Calculated properties

compound & symmetry & system & method & remark & volume [Å³/atom] & observed \\
\hline
Ge5SnN8 & Pm & -0.5% biaxial strain in the (100) plane & PET-OMat-S (machine-learned potential) & - & 13.3 & - \\
monoclinic Pb$_3$Si$_3$N$_8$ & Pm & - & PET-MAD-S 1.6 (machine-learned potential) & - & 13.9 & - \\
orthorhombic In$_3$Sb & Pmm2 & biaxially strained by -3.6% in the (100) plane & DFT-PBEsol & - & 26.3 & - \\
rhombohedral Sc$_2$Al$_2$C$_2$Si & R3m & - & SevenNet-0 (machine-learned potential) & - & 16.1 & - \\
Hf2Zr3C5 & R-3m & -1% biaxial strain in the (10-10) plane & DFT-PBE & - & 12.7 & - \\
monoclinic ordered Hf$_{0.5}$Zr$_{0.5}$O$_2$ & C2/m & - & DFT-PBE & - & 10.9 & - \\
ZrNiSi2 & Pmn21 & - & DFT (LDA) & - & 13.7 & - \\
KNaTaNbO6 & Pmmm & -2.4% biaxial strain in the (100) plane & MACE-MPA-0 (machine-learned potential) & - & 12.5 & - \\
hexagonal RuIr & P$\bar{6}$m2 & biaxially strained by -1% in the (0001) plane & DFT-PBEsol & - & 13.5 & - \\
rutile-type MnF$_2$ & - & - & AM05 & not the ground state & 13.2 & volume = 13.11 Å³/atom (diffraction) \\
fluorite-type PtSn$_2$ & Fm$\bar{3}$m & biaxially strained by -0.8% in the (001) plane & PET-OMat-S (machine-learned potential) & - & 23.3 & unstrained PtSn2 (Fm-3m): volume = 22.19 Å³/atom (diffraction) \\
orthorhombic YSc$_5$N$_6$ & Pmmm & biaxially strained by +1.6% in the (001) plane & DFT (r2SCAN) & - & 12.3 & - \\
InGa3Te4 & P3m1 & -1% uniaxial strain along [1-100] & MACE-MPA-0+D3(BJ) (machine-learned potential) & - & 30.2 & - \\
LaAgSTe & P21/c & -1.6% biaxial strain in the (010) plane & DFT-PBE & - & 25.2 & - \\
tetragonal Ni$_2$B & I4/mcm & - & DFT (r2SCAN) & - & 8.5 & volume = 8.82 Å³/atom (diffraction) \\
monoclinic ordered Ge$_{0.8125}$Si$_{0.1875}$ & Cm & ε_[010] = -1.5%, uniaxial & DFT-PBE & - & 23.0 & - \\
YSc4AlN6 & C2 & - & DFT (r2SCAN) & - & 11.5 & - \\
tetragonal MgCdPb$_2$O$_4$ & P4mm & - & rev-vdW-DF2 & - & 17.7 & - \\
MgCdMnO3 & P3m1 & - & MACE-MPA-0 (machine-learned potential) & - & 14.5 & - \\
monoclinic ordered Hf$_{0.75}$Zr$_{0.25}$Se$_2$ & C2/m & ordered variant in P$\bar{3}$m1 & PET-MAD-S 1.6+D3(BJ) (machine-learned potential) & - & 25.2 & - \\
O$_6$RuSnSr$_2$ & C2/m, monoclinic & -1% uniaxial strain along [100] & SevenNet-l3i5 (machine-learned potential) & - & 13.2 & - \\
trigonal Ga$_2$AlBAs$_4$ & P3m1 & - & r2SCAN+D3(BJ) & - & 20.3 & - \\
trigonal Ag$_2$InSn & P3m1 & biaxially strained by +0.8% in the (0001) plane & DFT-PBEsol & - & 21.2 & - \\
tetragonal NaLiSc$_2$Se$_4$ & P4/mmm & - & rev-vdW-DF2 & - & 21.0 & - \\